| compound | space group | case | theory | result | experimental value |
|---|---|---|---|---|---|
| ordered PtGe0.375Si0.625 | Pm | - | r2SCAN meta-GGA | lattice parameter a 5.695 Å; length of lattice vector b 7.251 Å; unit cell dimension c 6.050 Å | - |
| Hf1 O8 Sn3 | P2/m | - | DFT (PBEsol) | lattice parameter a 4.791 Å; length of lattice vector b 3.206 Å; unit cell dimension c 9.577 Å | - |
| ordered InP0.2As0.8 | I-4m2 | - | DFT (PBE) | lattice parameter a 4.349 Å; unit cell dimension c 30.64 Å; density ρ 5.185 g/cm³; average nearest-neighbor distance 2.654 Å; minimum interatomic distance 2.611 Å | - |
| N6 Nb1 Ti5 | P-3m1 | - | r2SCAN meta-GGA | lattice parameter a 3.009 Å; unit cell dimension c 14.89 Å | - |
| Ga1 Ge2 Sb1 Te5 | P3m1 | - | rev-vdW-DF2 | lattice parameter a 4.195 Å; unit cell dimension c 16.77 Å | - |
| B2 CoFe | - | substitutional Pd on the Co site, 6.25% Pd | DFT (PBE) | lattice parameter a 2.856 Å; ⟨d⟩ from the doped site to its 8 NNs 2.550 Å; per-atom volume change ΔV/V0 1.525 % | - |
| CoNiSi2 | Pmc21 | - | DFT (PBEsol) | lattice parameter a 3.117 Å; length of lattice vector b 5.741 Å; unit cell dimension c 5.181 Å | - |
| ZnHgSTe | Pmm2 | Sb substituting for Te, 1 in 8 | r2SCAN meta-GGA | lattice parameter a 4.110 Å; length of lattice vector b 4.296 Å; unit cell dimension c 6.107 Å; ⟨d⟩ from the doped site to its 4 NNs 2.653 Å; per-atom volume change ΔV/V0 -0.285 % | - |
| ordered In1.5Ga0.5O3 | R32 | - | DFT (PBEsol) | lattice parameter a 5.392 Å; unit cell dimension c 28.54 Å; density ρ 7.074 g/cm³; average nearest-neighbor distance 2.053 Å; average bond length from Ga to its 6 closest atoms 2.030 Å | - |
| SnGe5 | C2/m | - | DFT (PBE) | lattice parameter a 13.86 Å; length of lattice vector b 4.188 Å; unit cell dimension c 11.82 Å; density ρ 5.155 g/cm³; average nearest-neighbor distance 2.523 Å; conventional unit cell angle β 115.2 ° | - |
| zinc-blende CdSe | F-43m | Al substituting for Cd, 1 in 16 | DFT (PBEsol) | lattice parameter a 6.067 Å; ⟨d⟩ from the doped site to its 4 NNs 2.447 Å; per-atom volume change ΔV/V0 -0.286 % | - |
| wurtzite ZnTe | P63mc | - | DFT (PBEsol) | lattice parameter a 4.280 Å; unit cell dimension c 7.046 Å; density ρ 5.732 g/cm³; average nearest-neighbor distance 2.627 Å; minimum interatomic distance 2.627 Å | a = 4.31, c = 7.09 Å (wurtzite, 298 K); ZnTe (sphalerite type, F-43m): density 5.641 g/cm³ (298 K, X-ray diffraction) |
| beta-Ag2Te | P21/c | - | DFT (PBEsol) | lattice parameter a 7.832 Å; length of lattice vector b 4.405 Å; unit cell dimension c 8.984 Å; density ρ 8.710 g/cm³; average nearest-neighbor distance 2.823 Å; conventional unit cell angle β 122.4 ° | a = 8.162, b = 4.467, c = 8.973 Å (monoclinic beta phase, P21/c setting, on the paper's own axes), density 8.405 g/cm³ (III, hessite, monoclinic, 298 K, natural mineral) |
| Mo1 S2 Se2 W1 | P3m1 | - | PBE+D3(BJ) | lattice parameter a 3.213 Å; unit cell dimension c 24.88 Å | - |
| ordered Sn0.25Ge0.625Si0.125 | P3m1 | substitutional B on the Si site, 1 in 4 | r2SCAN meta-GGA | lattice parameter a 4.108 Å; unit cell dimension c 13.55 Å; ⟨d⟩ from the doped site to its 4 NNs 2.266 Å; per-atom volume change ΔV/V0 -2.740 % | - |
| Ge1 O6 Si2 | C2 | - | DFT (PBEsol) | lattice parameter a 8.666 Å; length of lattice vector b 4.931 Å; unit cell dimension c 5.511 Å | - |